Simulation summary

Within DFT-PBEsol, Ti5Co3 (P4/mmm) (pressure: 12 GPa) is found to have a total magnetic moment per atom of 0.0 Bohr magnetons per atom.
PbCd2SnSe4 (C2) was studied in DFT (LDA) (remark: doubtful: it includes the strain energy of another functional's geometry), where its energy per atom referenced to the Pmmm atomic arrangement equals -23.42 meV atom⁻¹.
Within r²SCAN+D3(BJ), C6H6N4O2 (P-1) (-2% biaxial strain parallel to (100)) is found to have a V/N of 9 Å³ per atom. Measurements on unstrained C6H6N4O2 (P-1) find a volume of 9.31 Å³/atom (153 K, diffraction).
Within DFT-PBEsol, Co2IrNi3Ga2 (P-4m2) (+0.75% biaxial strain parallel to (001)) is found to have a V/N of 12 Å³ per atom.
Ba3NbFe2S9 (P-3m1) was studied in PET-OMat-S (machine-learned potential) (remark: without LO-TO splitting), where its ω_max(Γ) equals 378 1/cm.
Within DFT-PBEsol, ZnNbVO6 (Cm) is found to have a lowest zone-center optical phonon frequency (negative if imaginary) of -27.48 1/cm, an average high-frequency dielectric constant of 5.590 and a static refractive index n(0) averaged over directions of 2.364.
BeHgZn3Se5 (C2) (C2-ordered, unlike-pair fraction 50%) was studied in DFT-r2SCAN, where its V/N equals 23 Å³ per atom.
Within DFT-HSE06, Zr3O (R-3c) (+2% biaxial strain parallel to (11-20)) is found to have a computed energy band gap of 0.0 eV.
Within SevenNet-l3i5 (machine-learned potential), NpIn3 (Pm-3m) is found to have a K_0 of 53 GPa.
CaInI3 (R3m) was studied in rVV10, where its formation energy from the elements equals -1.4 eV atom⁻¹.
Within DFT-HSE06, BaIrPtO6 (P312) (-0.5% biaxial strain parallel to (0001)) is found to have a (0001) out-of-plane strain of 0.558 %.
Within DFT-PBEsol, HgZn3Te4 (I-42m) (remark: doubtful) is found to have a total (electronic + ionic) dielectric constant of 15.
LaCe2Fe3Ge9 (Fmm2) was studied in DFT-r2SCAN, where its V/N equals 18 Å³ per atom.
Ni3PtCu4 (P2/m) was studied in DFT-PBEsol, where its V/N equals 11 Å³ per atom.
Within DFT-PBEsol, Hf2Ti2IrCu (P4/mmm) is found to have a V/N of 17 Å³ per atom.
Within DFT-PBEsol, SrIr2In9 (P6/mmm) is found to have a near-Fermi-level density of states (DOS, window half-width ≈ 0.4 eV) of 0.310 states/eV per atom.
Within MS1, Dy2Si2O7 (C2/m) is found to have a V/N of 13 Å³ per atom. Measurements on Dy2Si2O7 (P-1) find a volume of 12.03 Å³/atom (293 K, diffraction).
Within DFT-HSE06, SrNi2Ga2 (I4/mmm) (remark: doubtful: it relaxed to a cell whose proportions differ from the given one's by over 8%) is found to have a formation energy from the elements of -0.4 eV atom⁻¹.
Within r²SCANh, ordered Ga0.2Al0.8P0.2As0.8 (Imm2) is found to have a computed energy band gap of 2.2 eV.
Within DFT-r2SCAN, In3Al2N2As3 (R3m) (-1.2% biaxial strain in the (0001) plane) is found to have a V/N of 20 Å³ per atom.
CoNiAl12 (P-1) was studied in DFT-r2SCAN, where its computed energy band gap equals 0.0 eV.
Within r²SCAN+SOC, Ga3AlBP5 (R3m) is found to have a V/N of 19 Å³ per atom.
Within r²SCAN+rVV10, In4Al2N3Sb3 (P3m1) (at 1.5 GPa) is found to have a near-Fermi-level density of states (DOS, window half-width ≈ 0.4 eV) of 0.328 states/eV per atom.
Rh2CoPtAl4 (R-3m) was studied in DFT (LDA), where its total magnetic moment per atom equals 0.1 Bohr magnetons per atom.
Co3Pt2Si5 (P4/mmm) was studied in DFT (LDA), where its near-Fermi-level density of states (DOS, window half-width ≈ 0.2 eV) equals 0.646 states/eV per atom.
Y2Pt3PdCd2 (P3m1) was studied in N12, where its V/N equals 20 Å³ per atom.
Au2InSn4 (R-3m) was studied in DFT-HSE06, where its formation energy from the elements equals 0.0 eV atom⁻¹.
Zr3GeO8 (I-42m) was studied in PET-OMAD-S (machine-learned potential), where its V/N equals 11 Å³ per atom. In experiments on Zr3GeO8 (I-42m), the volume is 10.91 Å³/atom (diffraction).
Within DFT-HSE06, ZnO (P63mc) is found to have a CBM effective mass of 0.24 m0. Measurements on ZnO (wurtzite, P63mc) find an electron mass of 0.28 m_e (isotropic).
Within r²SCAN0, C22H12Se2 (P1) is found to have a computed E_g^dir of 2.522 eV.
Within PET-OMat-S (machine-learned potential), CuCo2Al3 (I4/mmm) is found to have an elastic stiffness c44 of 119.4 GPa, a VRH Poisson's ratio of 0.292, a polycrystalline longitudinal sound velocity of 6.461 km s⁻¹, a transverse acoustic velocity v_T in polycrystalline form of 3.505 km s⁻¹ and a Debye temperature derived from elastic moduli of 506.6 K.
Within DFT-HSE06, Fe4AlSi3 (P4/mmm) is found to have a near-Fermi-level density of states (DOS, window half-width ≈ 0.2 eV) of 0.136 states/eV per atom.